DFT results

We ran optB88-vdW on cubic HfPtSi [F-43m] and found that its mean atomic volume is 19 A^3/atom. In the lab, HfPtSi (Pnma) shows a volume of 15.91 Å³/atom (diffraction).
When tetragonal Mg3Na2P2S [P4/mmm] is calculated with r²SCAN, the mean atomic volume is 19 A^3/atom.
When monoclinic CoAl [C2/m] (-2% biaxial strain in the (010) plane) is calculated with GGA-PBE, the mean atomic volume is 12 A^3/atom.
We ran PET-OMAD-S (machine-learned potential) on L12 LuAl3 (+2% biaxial strain in the (001) plane) and found that its mean atomic volume is 19 A^3/atom.
We ran SevenNet-0+D3(BJ) (machine-learned potential) on rhombohedral ordered In0.4Ga0.6N [R3m] and found that its mean atomic volume is 13 A^3/atom.
We ran PET-OMAD-S (machine-learned potential) on InGaAsP [Pmm2] and found that its mean atomic volume is 24 A^3/atom.
When monoclinic ordered Ge0.25Si0.75O2 [C2] is calculated with rigid-ion Morse (force field), the mean atomic volume is 14 A^3/atom.
We ran PET-OMAD-S (machine-learned potential) on rhombohedral HgAlO2 [R-3m] and found that its mean atomic volume is 11 A^3/atom.
When cubic K2Te [Fm-3m] is calculated with GGA-PBE, the mean atomic volume is 47 A^3/atom. Experimentally, it has a volume of 46.50 Å³/atom (diffraction).
When Cd2SeTe [R3m] is calculated with LDA, the mean atomic volume is 30 A^3/atom.
We ran r²SCAN on trigonal MoCrC2 [P-3m1] and found that its mean atomic volume is 9 A^3/atom.
We ran r²SCAN on trigonal Cs2PtC2 [P-3m1] and found that its mean atomic volume is 29 A^3/atom. Measurements on it find a volume of 28.71 Å³/atom (diffraction).